When Al₈Pb (I4/mmm) is calculated with r2SCAN meta-GGA, the energy of formation is 0.2 eV/atom. When TiGe (Cmmm) is calculated with SCAN+rVV10, the density of states within about 0.2 eV of the Fermi level is 0.483 states/eV per atom and the mean Fermi velocity is 4.038 10⁵ m/s. We ran HSE03 on vacancy-ordered double perovskite Cs₂SnCl₆ and found that its calculated smallest direct gap is 3.764 eV. As measured, it has a band gap of 3.9 eV (vacancy-ordered double perovskite). We ran HSE06 hybrid DFT on TiNiGe half-Heusler (+0.8% uniaxial strain along [111]) and found that its calculated smallest direct gap is 1.802 eV, its hole mass (harmonic mean over directions) is 0.723 m_e, its energy relative to the unstrained cell is 0.767 meV/atom and its uniaxial stress, positive in tension is 2.082 GPa. When NbPd₇ (Fm3̄m) (at 3 GPa) is calculated with GFN1-xTB (tight binding), the longitudinal speed of sound in a polycrystal is 4.354 km/s, the transverse speed of sound in a polycrystal is 1.958 km/s and the elastic Debye temperature is 264.1 K. We ran GGA-PBEsol on MgZn₂WN₄ (I4̄2m) and found that its volume is 12 Å³/atom. When NpNi₂Ge₂ (P4/mmm) is calculated with HSE06 hybrid DFT, the net moment is 0.0 μB/atom. When A15 Nb₃Si (Pm3̄n) (-2.25% biaxial strain in the (001) plane, other dimensions held) is calculated with OFR2, the density of states within about 0.2 eV of the Fermi level is 1.204 states/eV per atom, the energy relative to the unstrained cell is 25.25 meV/atom and the mean in-plane stress, positive in tension is -11.49 GPa. When YFe₂ (Fd3̄m) is calculated with MS-B86bl, the net moment is 1.3 μB/atom. Measurements on it find a saturation moment per atom of 1 μB (10 K, saturation magnetisation). We ran MACE-MPA-0 (machine-learned potential) on TiTaFeIr (F4̄3m) (remark: without LO-TO splitting) and found that its top optical phonon is 221 cm-1. We ran GGA-PBEsol on ordered Y₃Sc₀.₅Ga₀.₅N₄ (P2/m) (-1.5% biaxial strain in the (001) plane) (remark: doubtful: the gap is so narrow that the bands may be inverted) and found that its hole mass (harmonic mean over directions) is 0.348 m_e. We ran rVV10 on Ta2SnTe6 (C2/m) and found that its density is 7.626 g/cm³, its mean distance to the nearest neighbour is 2.862 Å, its lattice constant a is 18.00 Å, its lattice constant b is 3.809 Å, its lattice constant c is 8.166 Å and its β of the conventional cell is 104.3 °. We ran GGA-PBEsol on HfWNbC₃ (P3m1) and found that its density of states within about 0.2 eV of the Fermi level is 0.345 states/eV per atom. We ran TM on ZrPt₂Se₆ (C2/m) (+1.2% biaxial strain in the (001) plane) and found that its hole mass (harmonic mean over directions) is 0.524 m_e. We ran CAM-B3LYP on N₂SeS₂O₂ (C2/c) and found that its calculated smallest direct gap is 5.170 eV. We ran SevenNet-l3i5 (machine-learned potential) on Yb₃Ag₂HgGe₃ (Cm) and found that its transverse speed of sound in a polycrystal is 1.596 km/s and its elastic Debye temperature is 189.7 K. We ran r2SCAN meta-GGA on ordered In₀.₈Ga₀.₂P₀.₆As₀.₄ (Imm2) and found that its volume is 26 Å³/atom. When Ti₅Mn₃ (P4/mmm) is calculated with PET-OMat-S (machine-learned potential), the lowest optical phonon at the zone centre (negative if imaginary) is 50.17 cm⁻¹. When La5Sn2O12 (C2/m) is calculated with SevenNet-0 (machine-learned potential) (remark: without LO-TO splitting), the top optical phonon is 579 cm-1. When A15 Cr₃Os is calculated with PBEsol+DMFT, the largest lasting moment of a d shell in the paramagnet is 0.312 μB, the largest instantaneous moment of a d shell is 1.986 μB and the mass enhancement of the quasiparticles is 1.288. We ran MS1 on RuPtP (F4̄3m) and found that its calculated band gap is 0.0 eV. We ran rVV10 on C4H4Cl2HgN2O (P21/c) (at 6 GPa) and found that its calculated smallest direct gap is 2.683 eV. We ran GGA-PBEsol on magnetite (Fe₃O₄) (Fd3̄m) (+1% uniaxial strain along [110]) and found that its volume is 10 Å³/atom. In experiments on unstrained Fe3O4 (Fd-3m), the volume is 10.56 Å³/atom (diffraction). When Ba3OS2 (P-3m1) (P3m1 order with 17% unlike pairs) is calculated with GGA-PBEsol, the transverse speed of sound in a polycrystal is 2.205 km/s and the elastic Debye temperature is 242.8 K.